Simulation summary

formula; symmetry; system; method; result; measured
A-type La2O3; -; -; HSE06 hybrid DFT; theoretical band gap 5.28 eV; band gap 5.4 eV (single crystal, optical absorption edge)
MgZnSi2As4; I-4; -; r2SCAN meta-GGA; "shear modulus 39 GPa; Young's modulus 98 GPa"; -
Nb8W2Mo; C2/m; -; r2SCAN meta-GGA; energy of formation -0.04 eV per atom; -
monoclinic CuO8RhS2; No. 12; -; HSE06 hybrid DFT; volume 13.2 Å³ per atom; -
DyBCO (Ba2Cu3DyO7); -; -; r2SCAN meta-GGA; "density 7.16 g/cm³; energy above competing phases 9 meV/atom; states at Fermi level 0.19 per eV per atom"; -
Cd4ZnS5; I-4; -; r²SCAN+rVV10; "density 4.73 g/cm³; energy above competing phases 6 meV/atom; cohesive energy 3.04 eV/atom"; -
Ca3Ga3Al2; Cmcm; -; r2SCAN meta-GGA; volume 22.6 Å³ per atom; -
Ca7FeRu16O48; P-31m; (0001) surface; r2SCAN meta-GGA; surface energy 0.84 J/m²; -
rhombohedral K2O3Sn2; -; -; HSE06 hybrid DFT; theoretical least direct gap 1.74 eV; -
monoclinic Ge2Ru (20-1) surface; No. 12; -; RPBE; work function 4.57 eV; -
ZrFe4Si2; P42/mnm; no spin; r2SCAN meta-GGA; energy of formation -0.17 eV per atom; -
cubic GaLa12Ni6 (321) surface; No. 204; no spin; r2SCAN meta-GGA; surface energy 0.87 J/m²; -